compound, space group, case, method, remark, bulk elastic modulus [GPa], measured
Mg7Se5Te2, R3m, -, PET-OMAD-S (machine-learned potential), -, 42, -
Ti3CoPt2Si3, P3m1, -, MACE-MPA-0 (machine-learned potential), -, 132, -
Zr4Co5Ag3Sn4, P-43m, -, GGA-PBEsol, -, 152, -
Mg4Pt2PdIn, R-3m, on the lattice of Mg4Pt2PdAg, r²SCAN, -, 123, -
AlIn4As3Sb2, Imm2, -, GGA-PBEsol, -, 52, -
cubic ZrO2, -, -, MACE-MPA-0 (machine-learned potential), -, 231, "ZrO2 (cubic, Fm-3m): bulk modulus 239 GPa (film, nanostructure, nanocrystalline, 5-10 nm grains, stabilizer-free, derived from indentation, nanoindentation)"
Pd5MnCd4, P4/mmm, -, r²SCAN, not the ground state, 130, -
UIr2Si2, I4/mmm, -, MACE-MPA-0 (machine-learned potential), -, 185, -
FeZrSi, P4/nmm, -, r²SCAN, -, 151, -
Co4Pd3Ni2, C2/m, -, PET-OMat-S (machine-learned potential), -, 163, -
Pd8TaZr, Cmmm, -, MACE-MPA-0 (machine-learned potential), -, 157, -
NbRu4Ge3, Pmmm, -, PET-MAD-S 1.6 (machine-learned potential), -, 196, -
Ca2AuP, R3m, -, r²SCAN, -, 40, -
Zn2NiIr2Ti3Si, Amm2, -, SevenNet-l3i5 (machine-learned potential), -, 163, -
SiO2, P-3m1, -, PET-OMat-S+D3(BJ) (machine-learned potential), -, 111, SiO2 (amorphous): bulk modulus 38 GPa (293 K)
ScSeCl, Pmmn, -, r2SCAN+D3(BJ), -, 33, -
VSiP, P4/nmm, cell parameters taken from TaSiP, GGA-PBEsol, -, 95, -
NiPtFe3Mn, Pmm2, -, PET-OMat-S (machine-learned potential), -, 128, -
CaSnN2, Pmmn, -, GGA-PBEsol, -, 100, -
Sc2CaO4, Fd-3m, -, HSE, -, 146, -
WSTe, P2/m, on the lattice of TiSTe, r2SCAN+rVV10, -, 29, -
NbAg3, Fm-3m, -, GGA-PBEsol, -, 150, -
NiAs-type MgSe, P6_3/mmc, -, r²SCAN, -, 66, "MgSe (Fm-3m): bulk modulus 62.8 GPa (powder, energy-dispersive X-ray diffraction under pressure)"
Nb2AuAl, I4/mmm, -, GGA-PBEsol, -, 181, -